Computed values

[DFT-HSE06] TiNiGe (Pnma): mean atomic volume = 13.6 Å^3/atom
[HSE03] Ca6SiGeO2 (P4/mmm), 1 + 1 superlattice (remark: doubtful: differences from other cells or methods may come from unequal k-meshes, smearings or other settings): calculated VBM–CBM gap = 0.36 eV; vs expt.: Ca6SiGeO2 (alloy, Pnma): band gap 0.84 eV (diffuse reflectance)
[SevenNet-0 (machine-learned potential)] rocksalt quicklime: mean atomic volume = 14.2 Å^3/atom; vs expt.: volume 13.92 Å³/atom (300 K, diffraction)
[DFT-r2SCAN] barium silver antimonide (BaAgSb) (P6_3/mmc): enthalpy of formation = -0.93 eV atom⁻¹
[AM05] MoPdCoNiGe2 (P4mm), m/n superlattice, m = 2, n = 2 (remark: doubtful: it includes the strain energy of another functional's geometry): enthalpy of formation = -0.26 eV atom⁻¹
[SevenNet-0 (machine-learned potential)] YLuGe2 (Pmma), 1 + 1 superlattice: enthalpy of formation = -0.88 eV atom⁻¹
[DFT-r2SCAN] intermetallic NbMo3 (P4/mmm): calculated VBM–CBM gap = 0.00 eV
[PBEsol+D3] magnesium zinc selenide (Mg3ZnSe4) (P-43m): mean atomic volume = 24.5 Å^3/atom
[DFT-HSE06] C11b Cr2Al (I4/mmm): mean atomic volume = 12.2 Å^3/atom
[DFT-HSE06] Pb3SnTe4 (C2/m): density ρ = 7.650 g/cm3, average nearest-neighbor distance = 3.213 angstrom, lattice parameter a = 15.19 angstrom, unit cell dimension b = 4.576 angstrom, c-axis lattice parameter = 7.933 angstrom, β (conventional cell) = 100.1 °
[DFT-r2SCAN] CsRbKCu3AsP (R3m), m/n superlattice, m = 2, n = 2: mean atomic volume = 27.4 Å^3/atom
[WC] zirconium nitride (Zr3N) (R-3c): DOS near EF (about ±0.4 eV) = 0.807 states/eV per atom